Simulation summary

With r2SCANh, of the electrons alone, at long wavelengths, we obtain for orthorhombic zirconium molybdate a birefringence Δn of 0.057 and an index of refraction of 1.819. Calculations on wurtzite magnesium sulfide with r2SCAN, of the electrons alone, at long wavelengths yield a birefringence Δn of 0.023 and an index of refraction of 1.939. Experimentally, MgS (Fm-3m) has a refractive index of 2.271 (at 589 nm, 298 K). With r2SCANh, of the electrons alone, at long wavelengths, we obtain for orthorhombic sodium ditungstate (Cmc2₁, No. 36) a birefringence Δn of 0.233 and an index of refraction of 2.016. With r2SCANh, of the electrons alone, at long wavelengths, we obtain for cassiterite (tin dioxide) a birefringence Δn of 0.090 and an index of refraction of 1.973. Experimentally, it has a size of the birefringence of 0.096 (cassiterite (tetragonal)) and a refractive index of 2 (at 589 nm). Calculations on orthorhombic Ag₂S₃ (Fdd2, No. 43) with HSEsol, of the electrons alone, at long wavelengths yield a birefringence Δn of 0.458 and an index of refraction of 2.395. Calculations on rhombohedral LiBi₃O₆ (R3, No. 146) with r2SCANh, of the electrons alone, at long wavelengths yield a birefringence Δn of 0.071 and an index of refraction of 2.247. With r2SCANh, of the electrons alone, at long wavelengths, we obtain for monoclinic ordered LiSn₀.₅Si₀.₅S₂ (Cm, No. 8) a birefringence Δn of 0.318 and an index of refraction of 2.414. With r2SCANh, of the electrons alone, at long wavelengths, we obtain for cubic lanthanum aluminate (Pm3̄m, No. 221) a birefringence Δn of 0.000 and an index of refraction of 2.061. In experiments on LaAlO3 (phase not stated), the refractive index is 4.98 (at 299792 nm, at 1 THz). Calculations on hexagonal silver aluminate (P6₃/mmc, No. 194) with HSE06, of the electrons alone, at long wavelengths yield a birefringence Δn of 0.102 and an index of refraction of 2.205. Calculations on orthorhombic Pb₇Zr₃O₂₀ (Cmmm, No. 65) with r2SCAN, of the electrons alone, at long wavelengths yield a birefringence Δn of 0.112 and an index of refraction of 2.413. With r2SCAN, of the electrons alone, at long wavelengths, we obtain for Pb2MgWO6 (Fm-3m) a birefringence Δn of 0.000 and an index of refraction of 2.437. With r2SCAN, of the electrons alone, at long wavelengths, we obtain for orthorhombic K₂CdSiO₄ (Pca2₁, No. 29) a birefringence Δn of 0.004 and an index of refraction of 1.676. With PBEsol+U, on the structure from r2SCAN+U, of the electrons alone, at long wavelengths, we obtain for rhombohedral Ca₃Ti₅O₁₂ (R3̄c, No. 167) a birefringence Δn of 0.017 and an index of refraction of 2.084. With r2SCAN, of the electrons alone, at long wavelengths, we obtain for GaAlSb2 (P-4m2) a birefringence Δn of 0.004 and an index of refraction of 3.541. Calculations on orthorhombic strontium pyrotantalate (Cmcm, No. 63) with HSE06, of the electrons alone, at long wavelengths yield a birefringence Δn of 0.069 and an index of refraction of 1.971. Calculations on triclinic KNa₂BaFeTi₃Si₄O₁₈ (P1, No. 1) with HSE06, on the structure from r2SCAN+U, of the electrons alone, at long wavelengths yield a birefringence Δn of 0.138 and an index of refraction of 1.795. Calculations on La2MgTiO6 (P21/c) with r2SCAN, of the electrons alone, at long wavelengths yield a birefringence Δn of 0.033 and an index of refraction of 2.193. Calculations on monoclinic BaAl₄O₇ (C2/c, No. 15) with r2SCAN, of the electrons alone, at long wavelengths yield a birefringence Δn of 0.035 and an index of refraction of 1.650. Calculations on trigonal ordered Mg₀.₅Zn₀.₅O (P3m1, No. 156) with r2SCAN, of the electrons alone, at long wavelengths yield a birefringence Δn of 0.009 and an index of refraction of 1.854. With r2SCAN0, of the electrons alone, at long wavelengths, we obtain for monoclinic ordered Sr₀.₂Ca₀.₈O (C2/m, No. 12) a birefringence Δn of 0.001 and an index of refraction of 1.795. Calculations on GaAl2N3 (Cm) with r2SCANh, of the electrons alone, at long wavelengths yield a birefringence Δn of 0.037 and an index of refraction of 2.103. In the lab, GaAl2N3 (alloy, P63mc) shows a refractive index of 2.176 (film, in the basal plane, prism coupling at 632.8 nm). Calculations on orthorhombic Tl₃F₅ (Pnma, No. 62) with r2SCAN0, of the electrons alone, at long wavelengths yield a birefringence Δn of 0.030 and an index of refraction of 1.781. With r2SCAN, of the electrons alone, at long wavelengths, we obtain for rhombohedral Cu₃TaTe₃S (R3m, No. 160) a birefringence Δn of 0.137 and an index of refraction of 2.859. With r2SCANh, of the electrons alone, at long wavelengths, we obtain for monoclinic Rb₂SbB₃O₈ (P2₁/c, No. 14) a birefringence Δn of 0.055 and an index of refraction of 1.630.